Simulation summary

PBEsol predicts that CoO₂Sn [P6₃/mmc] has an enthalpy of formation of -0.94 eV per atom.

optB88-vdW predicts that 4H-elemental silver [P6₃/mmc] (+2% biaxial strain parallel to (0001)) (remark: without LO-TO splitting) has an ω_max(Γ) of 181 cm-1.

SOGGA predicts that Ag2AuSn2 [P3m1] (on the lattice of Pd2AuSn2) has a near-Fermi-level density of states (DOS, window half-width ≈ 0.2 eV) of 0.332 states/eV per atom.

PBEsol+DMFT gives RhTi₂ [Fd-3m] a largest long-lived d-shell local moment in the paramagnetic state of 0.299 Bohr magnetons, a maximum instantaneous local moment of a d shell of 1.665 Bohr magnetons and a mass enhancement factor of 1.274.

Measurements on In2P2Sr (P63/mmc) find a volume of 25.86 Å³/atom (90 K, diffraction). PBEsol gives In₂P₂Sr [R-3m] a volume per atom of 25.7 Å³/atom.

PET-OMAD-S (machine-learned potential) gives Ag₄CaMg₂ [I4/mmm] a G_H of 24.65 GPa, an E_Hill of 65.08 GPa, an elastic constant C11 of 100.8 GPa, an elastic constant C12 of 54.18 GPa, an elastic constant C13 of 31.54 GPa and an elastic constant C33 of 107.7 GPa.

r2SCAN+rVV10+SOC gives Cs2WO2S2 [C2/c] a volume per atom of 27.7 Å³/atom.

PET-OMat-S (machine-learned potential) predicts that ordered In₀.₂₅Al₀.₇₅P₀.₅Sb₀.₅ [R3m] ((0001) plane strained biaxially by +1.5%, remaining dimensions unchanged) has a lowest zone-center optical phonon frequency (negative if imaginary) of 42.63 cm-1.

As measured, KTaO3 (Pm-3m) has a volume of 12.69 Å³/atom (298 K, diffraction). PET-OMAD-S (machine-learned potential) predicts that KTaO3 [Pm-3m] (started as Pm-3m) has a volume per atom of 12.7 Å³/atom.

EAM (force field) predicts that ZrAuAl [F-43m] (+2% biaxial strain in the (001) plane, other dimensions held) has an E_strain of 8.398 meV atom⁻¹ and a mean in-plane stress σ_∥ (positive = tensile) of 2.877 GPa.

HSE06 predicts that CHf₂N₂Ti₂ [Imm2] has an enthalpy of formation of -1.32 eV per atom.

LAK gives PbSeSnTe [P2₁/m] (remark: doubtful: it includes the strain energy of another functional's geometry) an enthalpy of formation of -0.38 eV per atom.